First-principles data

TiPtSi2 (space group Pmn21) by DFT-r2SCAN → near-Fermi-level density of states (DOS, window half-width ≈ 0.2 eV) 0.398 states/eV per atom
Li4BaMgSi2 (space group Pmm2, No. 25), -3.6% biaxial strain in the (100) plane by DFT-PBEsol (remark: doubtful: the average over energy may be far from the value at the Fermi level itself, and can even change the other way) → near-Fermi-level density of states (DOS, window half-width ≈ 0.2 eV) 0.166 states/eV per atom
MnVO4 (space group Cmmm, No. 65) by DFT-PBEsol → net magnetic moment μ 0.53 μB per atom
cubic SrTiO3, +1.6% uniaxial strain along [111] by GW (G0W0 from PBE) → theoretical direct band gap 3.555 eV; vs experiment: unstrained SrTiO3 (perovskite, Pm-3m): smallest direct gap 3.75 eV (ellipsometry)
Mn2Fe3Pt4Ni3 (space group Amm2, No. 38), -3% uniaxial strain along [001] by DFT-PBE → near-Fermi-level density of states (DOS, window half-width ≈ 0.4 eV) 1.018 states/eV per atom, spin polarization around the Fermi energy -33.50 %, maximum site-projected spin moment 3.304 Bohr magnetons, strain energy 8.913 meV/atom, longitudinal stress in uniaxial tension (+) or compression (−) -7.458 GPa
hcp Hf (space group P63/mmc, No. 194) by DFT-r2SCAN → near-Fermi-level density of states (DOS, window half-width ≈ 0.2 eV) 0.695 states/eV per atom, average band velocity magnitude at EF 4.386 10⁵ m/s
TaSbS5 (space group I4mm) by DFT-PBE → formation energy from the elements -0.19 eV per atom
ReSeTe, 2D sheet by DFT-PBE → near-Fermi-level density of states (DOS, window half-width ≈ 0.2 eV) 0.293 states/eV per atom
La2FeAlO6 (space group P4/mmm, No. 123) by DFT-PBE → near-Fermi-level density of states (DOS, window half-width ≈ 0.2 eV) 0.277 states/eV per atom, spin polarization around the Fermi energy -56.97 %
2H-SnS2 by PBE+D3(BJ) → Hill-averaged shear modulus GH 22.95 GPa, modulus of elasticity (Hill average) 56.61 GPa, second-order elastic constant C11 125.9 GPa, second-order elastic constant C12 32.68 GPa, second-order elastic constant C13 13.48 GPa
CdCl2-type NiCl2 by r²SCAN+rVV10 → average volume per atom 19.7 A^3/atom; vs experiment: volume 20.31 Å³/atom (diffraction)
YGa2AlN4 (space group Pm), +1.6% biaxial strain in the (001) plane, other dimensions held by HSE06@PBE → theoretical bandgap energy 2.40 eV